According to HSE, Ba₃In₂O₅Te (P4/mmm, tetragonal) has a calculated band gap of 0.69 eV. At the HSE level, La₂Zn₂O₅ (Cc, monoclinic) shows a calculated band gap of 4.40 eV. According to r²SCAN, Zn₂AlO₂N (Cmc2₁, orthorhombic) has a calculated band gap of 2.30 eV. According to r2SCAN+rVV10, Bi₈OsSb₃S₁₆Br₄ (C2/m, monoclinic) has a calculated band gap of 0.11 eV. According to DD-r2SCANH with spin-orbit coupling, Ag₃HfF₇ (Cm, monoclinic) has a calculated band gap of 5.23 eV. At the HSE level, α-tungstic oxide (P4/nmm, tetragonal) shows a calculated band gap of 1.74 eV. Experimentally, WO3 (P21/c) has a band gap of 2.8 eV (approximate). At the HSE06 with spin-orbit coupling level, Sc₃AsS₂ (Immm, orthorhombic) shows a calculated band gap of 0.00 eV. According to r2SCAN+rVV10, EuErTe2 (R-3m) (remark: 4f levels left out) has a calculated band gap of 0.00 eV. At the r²SCAN level, Y₄SnS₂ (Cmcm, orthorhombic) shows a calculated band gap of 0.00 eV. At the DD-RSH-CAM with spin-orbit coupling level, fluorite zirconium oxide shows a calculated band gap of 5.82 eV. Experimentally, it has a band gap of 5.8 eV (cubic fluorite, indirect). At the G0W0 with spin-orbit coupling level, HfTeO₅ (P2₁/c, monoclinic) shows a calculated band gap of 4.73 eV. According to HSE, Ag₁₆Ge₇O₂₁(CO₃) (P1, triclinic) (treated as non-magnetic) has a calculated band gap of 1.42 eV. According to HSE, Zn₂Si₂As₃P (C2, monoclinic) has a calculated band gap of 1.78 eV. According to HSE, Lu7Y8MnO16(O2)8 (P1) has a calculated band gap of 3.12 eV. According to HSE, Ca₇AgV₈O₁₆ (C2, monoclinic) has a calculated band gap of 1.65 eV. At the r2SCAN+U level, Cu₈Al₁₅SiO₃₂ (C2/m, monoclinic) shows a calculated band gap of 0.00 eV. According to r2SCAN+rVV10, LiZnCl3 (Cmc21) has a calculated band gap of 4.94 eV. At the DD-r2SCANH with spin-orbit coupling level, dirubidium peroxide (Rb₂O₂) (Immm, orthorhombic) shows a calculated band gap of 5.55 eV. At the DD-r2SCANH with spin-orbit coupling level, CuMg₂InSe₄ (I4̄2m, tetragonal) shows a calculated band gap of 2.09 eV. According to HSE06 with spin-orbit coupling, CaAl₂Si₂ (P3̄m1, trigonal) has a calculated band gap of 0.00 eV. Experimentally, it has a band gap of 0 eV (CaAl2Si2 type, a metal, no gap). At the HSE level, Mg₂In₂S₅ (P3̄m1, trigonal) shows a calculated band gap of 2.20 eV. At the HSE level, BaAg₂SiS₄ (I222, orthorhombic) shows a calculated band gap of 1.94 eV. As measured, BaAg2SiS4 (I-42m) has a band gap of 2.2 eV (powder, diffuse reflectance). At the HSE level, 2H-AuAlO₂ (P6₃/mmc, hexagonal) shows a calculated band gap of 1.78 eV. At the HSE level, Cu₂SnSeS₂ (Cc, monoclinic) shows a calculated band gap of 0.57 eV.